Simulation summary

With r²SCAN+rVV10, we obtain for CuBS₂ (P4̄m2, #115) a V/N of 14 Å3/atom.
With DFT (r2SCAN), we obtain for InCa₂ (Pnma, #62) a V/N of 32 Å3/atom. Experimentally, it has a volume of 32.53 Å³/atom (diffraction).
With r²SCAN+rVV10, we obtain for GaCuI₄ (I4̄, #82) a V/N of 35 Å3/atom. Experiment gives GaCuI4 (I-4) a volume of 35.91 Å³/atom (diffraction).
With DFT (r2SCAN), we obtain for Ti₂KF₇ (I4/mmm, #139) a V/N of 13 Å3/atom.
With DFT (r2SCAN), we obtain for WTaC₂ (R3̄m, #166) a V/N of 11 Å3/atom.
Calculations on W₂LuRbO₈ (Pccm, #49) with r²SCANh yield a V/N of 15 Å3/atom.
With DFT (r2SCAN), we obtain for PbNi₄Sc (F4̄3m, #216) a V/N of 14 Å3/atom.
Calculations on LaCaAs (P4/nmm, #129) with r²SCAN+rVV10 yield a V/N of 28 Å3/atom.
Calculations on cesium chlorate (R3m, #160) with DFT (r2SCAN) yield a V/N of 20 Å3/atom. As measured, CsClO3 (R3m) has a volume of 19.67 Å³/atom (298 K, diffraction).
Calculations on V₂La₃N₆ (I4/mmm, #139) with DFT (r2SCAN) yield a V/N of 14 Å3/atom. When it is measured, the volume is 14.01 Å³/atom (diffraction).
Calculations on Hf₂YbCaO₆ (P2₁/m, #11) with DFT (r2SCAN) yield a V/N of 13 Å3/atom.
With DFT (LDA), we obtain for InLu₃O₆ (R3̄, #148) a V/N of 13 Å3/atom.
With DFT-PBE, we obtain for Ta₈ZrSe (P4/nmm, #129) a V/N of 19 Å3/atom.
Calculations on iron antimonate (P2₁/c, #14) with r²SCAN+U yield a V/N of 11 Å3/atom.
With DFT (r2SCAN), we obtain for InLiCs₂F₆ (P6₃mc, #186) a V/N of 17 Å3/atom.
Calculations on Sc₂K₂GeTe₅ (R3m, #160) with r²SCAN+rVV10 yield a V/N of 31 Å3/atom.
Calculations on MnNiMg₅O₈ (Immm, #71) with r²SCAN+rVV10 yield a V/N of 10 Å3/atom.
With DFT (r2SCAN), we obtain for TiLiN₂ (R3̄m, #166) a V/N of 10 Å3/atom.
With r²SCAN+rVV10, we obtain for silver gallium selenide (P4̄m2, #115) a V/N of 24 Å3/atom. Experiment gives AgGaSe2 (I-42d) a volume of 24.26 Å³/atom (diffraction).
With r²SCAN+U, we obtain for ReTiPb₂O₆ (C2/m, #12) a V/N of 12 Å3/atom.
Calculations on Os₃Hf₄Mg₂Li₂ (I4/mmm, #139) (spin-restricted) with DFT (r2SCAN) yield a V/N of 19 Å3/atom.
Calculations on Bi₈Mg₁₁ (P3m1, #156) with DFT-PBE yield a V/N of 29 Å3/atom.
Calculations on hexagonal MnPtGa (P63/mmc) with DFT-PBE yield a V/N of 15 Å3/atom. As measured, it has a volume of 15.08 Å³/atom (diffraction).
With DFT (r2SCAN), we obtain for NaMgN (Pbcm) a V/N of 14 Å3/atom.